Computed values

## CdZnSe2 (space group P3m1), -2.4% biaxial strain in the (0001) plane
Stillinger-Weber (force field) results
E(ε) − E(0): 11.89 meV atom⁻¹
mean biaxial stress (tension positive): -3.165 GPa

## SnGeSi6 (space group I-4), biaxial ε_∥ = +1.2%, (100) plane
HSE06 hybrid DFT results
unit-cell edge length c: 11.31 Å
crystal density: 3.360 g/cm³
nearest-neighbor distance averaged over all atoms: 2.400 Å
shortest Sn–neighbor distance in the first coordination shell: 2.571 Å
maximum first-shell Sn–neighbour separation r_max: 2.571 Å
strain perpendicular to the (100) plane: -0.910 %

## C10H7F2N3O (space group P-1)
rVV10 results
cell volume per atom: 10 Å³ per atom
experimental value: volume 10.66 Å³/atom (294 K, diffraction)

## Hf4MnRh3 (space group P4/mmm), +0.8% strain applied along the [110] axis
HSE06 hybrid DFT results
computed band gap E_g: 0.0 eV

## CoPdNi5 (space group Imm2)
EAM (force field) results
cell volume per atom: 12 Å³ per atom

## rhombohedral USrO4
r2SCAN meta-GGA results
lowest q = 0 optical phonon frequency ν_opt (minus sign if imaginary): 125.8 cm⁻¹
mean electronic dielectric constant ε_∞: 5.628
n_∞ (orientational average): 2.372
linear birefringence (e-ray index minus o-ray index): -0.370

## CdGa2S2Se2 (space group P1)
evGW0@r2SCAN results
computed smallest valence-to-conduction band gap at the same k-point: 3.143 eV

## Fe2Co2Si (space group R-3m)
GGA-PBEsol results
cell volume per atom: 11 Å³ per atom

## Co4Cu (space group I4/m), on the lattice of Ir4Cu
MVS results
net spin moment: 1.6 μ_B/atom

## Au5Cu4Bi (space group P3m1)
r2SCAN meta-GGA results
formation energy per atom: 0.1 eV atom⁻¹

## Hf2S (space group P63/mmc), +2.25% shear strain between [0001] and [11-20]
PET-OMat-S (machine-learned potential) results
E(ε) − E(0): 2.940 meV atom⁻¹
shear stress: 2.105 GPa

## chromium monotelluride (space group I-4m2)
HSE12s results
remark: not the ground state
highest spin magnetic moment among all atomic sites: 3.791 Bohr magnetons
experimental value: CrTe (NiAs type, P63/mmc): ordered moment 2.45 μB (for Cr)

## B20 chromium monogermanide, +1.5% strain applied along the [111] axis
r2SCAN meta-GGA results
net spin moment: 1.0 μ_B/atom

## Fe5Al4Ge (space group P4/mmm)
MACE-MPA-0 (machine-learned potential) results
G_VRH: 94.26 GPa
modulus of elasticity (Hill average): 233.6 GPa
second-order elastic constant C11: 222.0 GPa
second-order elastic constant C12: 112.3 GPa
second-order elastic constant C13: 111.1 GPa
second-order elastic constant C33: 228.6 GPa

## Mg2Si (space group Pnma), +0.8% uniaxial strain along [001]
r2SCAN meta-GGA results
mean density of states in a window of roughly ±0.4 eV centred on E_F: 0.167 states/eV per atom
E(ε) − E(0): 0.473 meV atom⁻¹
uniaxial normal stress (compression negative): 0.999 GPa

## Zn2GeVP4 (space group I-4)
GGA-PBEsol results
computed band gap E_g: 0.0 eV

## alpha-tin selenide (space group Pnma), +2.4% shear deformation between [100] and [010]
LDA (VWN) results
electron band mass: 0.17 m_0

## NbTaW4CN5 (space group Pm)
r2SCAN-L results
remark: doubtful: it includes the strain energy of another functional's geometry
formation energy per atom: -0.6 eV atom⁻¹

## MoTi3S4Se4 (space group P3m1), same cell size and shape as MoSn3S4Se4
rev-vdW-DF2 results
mean density of states in a window of roughly ±0.4 eV centred on E_F: 0.598 states/eV per atom

## CN (space group Pnnm)
rSCAN results
remark: doubtful: the k-points may have missed a band edge, or a crossing of bands
electron band mass: 0.94 m_0

## Mg4SSe3 (space group Amm2)
GGA-PBEsol results
reciprocal of the direction-averaged inverse hole effective mass: 0.535 m_0

## C6H2Cl2O4 (space group P21/c)
HSE06+D3 results
computed smallest valence-to-conduction band gap at the same k-point: 2.049 eV

## Rb3ReO4 (space group Imm2), +2.4% strain applied along the [001] axis
GGA-PBEsol results
a: 6.384 Å
b: 9.057 Å
unit-cell edge length c: 6.123 Å
crystal density: 4.752 g/cm³
nearest-neighbor distance averaged over all atoms: 2.159 Å
average lateral strain: -0.338 %

## Fe6In2SnPb3 (space group Imm2), P = 6 GPa
GGA-PBEsol results
remark: not the ground state
cell volume per atom: 17 Å³ per atom